CsIF₆ (R3̄m) by LDA -> calculated band gap 3.84 eV
Zn₂Sn₂SbP₃ (C2) by optB88-vdW (remark: doubtful: it includes the strain energy of another functional's geometry) -> ZnSnP₂–ZnSnSb₂ mixing energy (I4̄2d endmembers as reference) 29.95 meV per atom
CaTe₃ (Aea2) by PBEsol (remark: without LO-TO splitting) -> maximum zone-center phonon frequency (no LO-TO splitting) 170 cm^-1
Sr₃ZrAl₂O₉ (P3̄m1) by HSE06 -> average volume per atom 11.9 Å³ per atom
CdZnHg₄Se₄Te₂ (Cm), under 4 GPa pressure by HSE06 -> calculated band gap 0.61 eV
LuNbO₄ (F4̄3m) by PBEsol+D3(BJ)-ATM -> E_f -2.83 eV atom⁻¹
Hg₃STe₂ (Cc) by Stillinger-Weber (force field) -> average volume per atom 30.5 Å³ per atom
CsGeP (P3m1) by QSGW -> calculated band gap 0.97 eV
hexagonal ZnTe (P6₃mc) by vdW-DF3-opt2 -> average volume per atom 28.6 Å³ per atom; vs measured: volume = 27.59 Å³/atom (diffraction)
IrSbP (P21/c), -3% biaxial strain in the (001) plane by r²SCAN+SOC -> average volume per atom 17.9 Å³ per atom
K₃NaC₄N₄ (Fmm2) by r2SCAN (remark: doubtful: the cell and its end members may not have kept one structure) -> NaCN–KCN mixing energy (Pmmn endmembers as reference) 8.900 meV per atom
Hf₂WAg (P4/mmm) by rev-vdW-DF2 -> density of electronic states g(E) within roughly 0.2 eV on either side of the Fermi level 0.795 states/eV per atom, ⟨vF⟩ 4.194 10⁵ m/s